GGA-PBEsol run on SnGeSi4 [Cm] finished: V/N = 22 Å³/atom
MS2 run on NiCuIn [F-43m] finished: V/N = 16 Å³/atom
PET-OMAD-S (machine-learned potential) run on Pd₃Sn [No. 59] finished: V/N = 16 Å³/atom; vs experimental value: Pd3Sn (Pm-3m): volume = 15.71 Å³/atom (diffraction)
PET-OMat-S (machine-learned potential) run on CaNiZnSi₂ [No. 119] finished: V/N = 16 Å³/atom
MACE-MPA-0 (machine-learned potential) run on Ti₂Pt₂NiCuAl₂ [No. 115], -1% uniaxial strain along [001] finished: V/N = 14 Å³/atom
GGA-PBEsol run on Rb2TeS2 [Cmc21] finished: V/N = 31 Å³/atom
SevenNet-l3i5 (machine-learned potential) run on CsAuF₆ [No. 148] finished: V/N = 19 Å³/atom
DFT-LDA run on YInO2S [P4mm] finished: V/N = 17 Å³/atom
DFT-LDA run on CdInPTe [No. 160] finished: V/N = 28 Å³/atom
r²SCAN run on Sc₂ZrTe₄ [No. 65] finished: V/N = 28 Å³/atom
HSE run on Ti₂NP [No. 194] finished: V/N = 12 Å³/atom
r²SCAN+rVV10 run on TiIrCoGe [No. 119] finished: V/N = 13 Å³/atom